compound, symmetry, system, theory, remark, result, expt.
Zr₄IrPt₇Ag₄, #5, far pair, optB88-vdW, doubtful: it includes the strain energy of another functional's geometry, pair binding energy (negative = bound) 0.028 eV, -
YHfPt₄Ga₂, #187, "(112̄0)-oriented surface, 10.7 Å film", HISS, doubtful: it includes the strain energy of another functional's geometry, surface energy σ 1.74 J/m^2, -
AuCu3-type YbSn₃, -, "(111)-oriented surface, 10.7 Å film", r²SCAN, -, mean nearest-neighbor separation 3.219 Å; z_max − z_min of the slab's atomic positions 8.074 Å; smallest interatomic separation 3.202 Å, -
MnAl₆Si₂, #189, -, r²SCAN, -, N(E) within ~0.2 eV of EF 0.281 states/eV per atom; Voigt–Reuss–Hill shear modulus 61.61 GPa; aggregate Young's modulus Y (VRH) 154.3 GPa; elastic stiffness coefficient c11 205.7 GPa; elastic stiffness coefficient c12 67.91 GPa; elastic stiffness coefficient c13 70.38 GPa, -
Yb₂Ni₁₂P₇, #174, -, r²SCAN, -, lattice parameter a 8.985 Å; lattice constant c 3.629 Å, "a = 9.051, c = 3.658 Å (diffraction)"
Ba₂N₂F, #15, -, optPBE-vdW, -, N(E) within ~0.4 eV of EF 0.371 states/eV per atom, -
RuOsSe₄, #10, "neutral V_Ru center, 24-atom cell", optPBE-vdW, -, computed HOMO-LUMO energy gap ΔEHL 0.000 eV, -
FrHO, #36, "S_O center, 8.33% S", HSE06, -, computed widest DOS gap near the Fermi level EF 2.929 eV; computed HOMO-LUMO energy gap ΔEHL 2.929 eV, -